First-principles data

La2Pd2O7 (Fd-3m) by r2SCAN -> enthalpy of formation -2.03 eV atom⁻¹
monoclinic YNiO3 perovskite by r²SCANh -> maximum magnetic moment on an individual atom 1.54 μ_B, volume magnetization μ_0M 0.22 T, E(lowest non-FM order) − E(FM) 8 meV per magnetic atom [experiment: ordered moment 1.4 μB (monoclinic distorted perovskite, insulating state, powder, for Ni)]
MnIn2Te3Se (Pmm2) by HSE06 -> calculated band-gap energy 1.62 eV
ThCr2Si2-type LaNi2As2 (103), spin-unpolarized by r2SCAN -> workfunction 3.72 eV
FeNi2Ge3 (Pnma) by PBEsol -> theoretical density 8.32 g/cm³, energy above the convex hull of competing phases 26 meV/atom, electronic DOS g(E_F) 0.48 per eV per atom
Y2AlGe2 (Immm) by r2SCAN -> enthalpy of formation -0.82 eV atom⁻¹
MgAl2Se4 (R-3m) by r2SCAN -> high-frequency dielectric constant ε_∞ (r2SCAN) 5.25
Hf2SnO6 (P21/c) by r²SCAN+rVV10 -> theoretical density 9.10 g/cm³, energy above the convex hull of competing phases 36 meV/atom, cohesive energy 6.96 eV atom⁻¹
Zr2CrAg (P4/nmm), spin-unpolarized by r2SCAN -> theoretical density 7.79 g/cm³, cohesive energy 4.36 eV atom⁻¹, electronic DOS g(E_F) 0.89 per eV per atom
MgB2C6 (001) (P21/c) by r2SCAN -> workfunction 3.56 eV
GeSeS (I41/acd) by r²SCAN+rVV10 -> theoretical density 3.98 g/cm³, energy above the convex hull of competing phases 12 meV/atom, cohesive energy 3.62 eV atom⁻¹ [experiment: GeSeS (β): density 3.6 g/cm³ (after shock compression)]
cuprite-type Au2O by r²SCAN+rVV10 -> theoretical density 13.10 g/cm³, cohesive energy 3.41 eV atom⁻¹